DFT results

TeO3 in R-3c was studied in r2SCAN+D4, where its cell volume per atom equals 11.4 Å³ per atom. When it is measured, the volume is 11.27 Å³/atom (diffraction). Within HSEsol, Cd₂GeSe₄ in Pnma is found to have a cell volume per atom of 25.2 Å³ per atom. β-CsCoO₂ was studied in r2SCAN+rVV10, where its cell volume per atom equals 18.4 Å³ per atom. Within r²SCAN, Y₃Au₃Sb₄ (yttrium gold antimonide) in I4̄3d is found to have a cell volume per atom of 24.3 Å³ per atom. In the lab, it shows a volume of 23.66 Å³/atom (diffraction). Within r²SCAN, LiAg₃SeS in P6̄m2 is found to have a cell volume per atom of 20.8 Å³ per atom. Within r2SCANh, ordered MgSn₀.₅Si₀.₅P₂ in I4̄2m is found to have a cell volume per atom of 22.6 Å³ per atom. Within r2SCAN+rVV10, LiZn2AlSe4 in I-42m is found to have a cell volume per atom of 22.5 Å³ per atom. Na₂PbHfSi₂O₈ in P3̄m1 was studied in HSE, where its cell volume per atom equals 12.8 Å³ per atom.